Computed values

When ullmannite-type IrSbS is calculated with DFT-HSE06, the calculated electronic band gap is 2.20 eV.

We ran r2SCAN+rVV10 on SnGeBi₂S₅ [R3m] and found that its Hill shear modulus is 15.05 GPa, its Young's modulus E in the Hill approximation is 39.10 GPa, its single-crystal elastic constant C11 is 70.51 GPa, its single-crystal elastic constant C12 is 34.03 GPa, its single-crystal elastic constant C13 is 22.21 GPa and its single-crystal elastic constant C33 is 30.03 GPa.

When ZrAg₂In [P4mm] is calculated with DFT-PBEsol (remark: without LO-TO splitting), the highest phonon wavenumber at q = 0 (without LO–TO splitting) is 182 cm^-1.

When Li₆YLuAs₄ [C2/m] (+2% biaxial strain in the (100) plane) is calculated with DFT-HSE06, the calculated electronic band gap is 0.65 eV.

We ran DFT-PBEsol on HfNbMo₂N₄ [P3m1] and found that its Hill shear modulus is 147.6 GPa, its Young's modulus E in the Hill approximation is 385.6 GPa, its single-crystal elastic constant C11 is 565.1 GPa, its single-crystal elastic constant C12 is 226.7 GPa, its single-crystal elastic constant C13 is 204.9 GPa and its single-crystal elastic constant C33 is 579.3 GPa.

When Na₂Pb₂S₃ [C2/m] (+1.5% uniaxial strain along [001]) is calculated with DFT-PBEsol, the lowest q = 0 optical phonon frequency ν_opt (minus sign if imaginary) is 45.71 cm^-1, the average ε∞ is 6.691 and the zero-frequency electronic refractive index (directional average) is 2.587.

We ran DFT-PBEsol on TiMo₃C₂N₂ [P-3m1] and found that its average volume per atom is 10.0 Å3/atom.

When YScN₂ [Pmmn] is calculated with rSCAN (remark: doubtful), the effective mass of electrons is 0.22 m₀.

When In₂LuAlSe₄S₂ [P1] is calculated with EV93, the average ε∞ is 8.416 and the zero-frequency electronic refractive index (directional average) is 2.901.

When MgSbO₃ [R-3] is calculated with DFT (LDA) (remark: doubtful: it includes the strain energy of another functional's geometry), the ΔEf is -2.20 eV/atom.

We ran DFT-HSE06 on Na₂PbSe₂ [P-3m1] and found that its average volume per atom is 27.4 Å3/atom.

We ran DFT-PBEsol on cubic antiperovskite Ca₃GeO [Pm-3m] and found that its lowest q = 0 optical phonon frequency ν_opt (minus sign if imaginary) is 112.0 cm^-1.

When zinc metavanadate [Amm2] (-1% biaxial strain in the (001) plane) is calculated with EV93, the calculated electronic band gap is 1.65 eV. Experiment gives unstrained ZnV2O6 (C2/m) a band gap of 2.09 eV (powder, diffuse reflectance).

When TaRu₂Al₃ [P4mm] is calculated with MS-B86bl, the density of states N(E) averaged over approximately EF ± 0.2 eV is 0.342 states/eV per atom.

We ran DFT-HSE06 on Tl2ZrBr5I [I4mm] and found that its ΔEf is -1.33 eV/atom.

We ran DFT-r2SCAN on CuIrS2 [R-3m] and found that its average volume per atom is 18.5 Å3/atom.

We ran DFT-HSE06 on HfAu4 [I4/m] (+1% uniaxial strain along [001]) and found that its density of states N(E) averaged over approximately EF ± 0.2 eV is 0.191 states/eV per atom, its elastic strain energy is 0.174 meV atom⁻¹ and its uniaxial stress (+ tensile, − compressive) is 0.424 GPa.

When IrSbP [P2₁/c] is calculated with MS2 (remark: doubtful: it includes the strain energy of another functional's geometry), the ΔEf is -0.54 eV/atom.

When AuPS₂ [Pm] (+2% biaxial strain in the (100) plane) is calculated with vdW-DF2, the average volume per atom is 25.8 Å3/atom.

When CuAu-ordered GaAlN₂ [P-4m2] is calculated with optB88-vdW, the average volume per atom is 11.2 Å3/atom.

We ran r2SCAN+SOC on Zr₄CB₃ [P2/m] and found that its density of states N(E) averaged over approximately EF ± 0.2 eV is 0.396 states/eV per atom.

When Ti₃MoSi₂ [Fmm2] is calculated with MACE-MPA-0 (machine-learned potential), the ΔEf is -0.64 eV/atom.

When TiVC [Cmmm] is calculated with PBEsol+DMFT, the largest local d moment surviving at long times in the paramagnet is 0.169 Bohr magnetons, the largest instantaneous d-electron local moment is 1.824 Bohr magnetons and the effective mass enhancement is 1.214.

We ran DFT-r2SCAN on Co₃Ni [P-6m2] and found that its density of states N(E) averaged over approximately EF ± 0.4 eV is 0.798 states/eV per atom, its spin polarisation near the Fermi level is -66.90 % and its largest on-site spin moment is 1.885 Bohr magnetons.

When PbCd₄Se₅ [Imm2] is calculated with DFT-r2SCAN, the ΔEf is -0.68 eV/atom.

We ran DFT-r2SCAN on ZrNi4Ag [F-43m] (+2.4% biaxial strain in the (001) plane, other dimensions held) and found that its ρλ along the c-axis is 12.53 10⁻¹⁶ Ω m², its elastic strain energy is 18.77 meV atom⁻¹ and its average in-plane stress (tensile positive) is 9.050 GPa.

We ran CAM-B3LYP on Cd₂Zn₂SSe₃ [Amm2] and found that its calculated electronic band gap is 4.32 eV.

When Pd₂SiGeS₈ [P-1] is calculated with r2SCAN+D3(BJ), the ρ is 4.202 g/cc, the mean nearest-neighbour distance is 2.330 Å, the unit cell dimension a is 5.926 Å, the unit-cell parameter b is 6.822 Å, the cell length c is 6.822 Å and the average distance between Si and its 6 nearest neighbours is 2.313 Å.

When CrSnO₂ [P6₃/mmc] (+1.5% biaxial strain in the (11-20) plane) is calculated with DFT-HSE06, the magnetization M is 0.74 Bohr magnetons per atom.

When Au₂CuAl [P4/mmm] is calculated with AM05, the lowest q = 0 optical phonon frequency ν_opt (minus sign if imaginary) is 31.20 cm^-1.

When zinc [Fm-3m] is calculated with r2SCAN+SOC, the average volume per atom is 14.3 Å3/atom. Experiment gives Zn (P63/mmc) a volume of 15.21 Å³/atom (diffraction).

We ran DFT-r2SCAN on MgSiPAs [Cc] and found that its ΔEf is -0.47 eV/atom.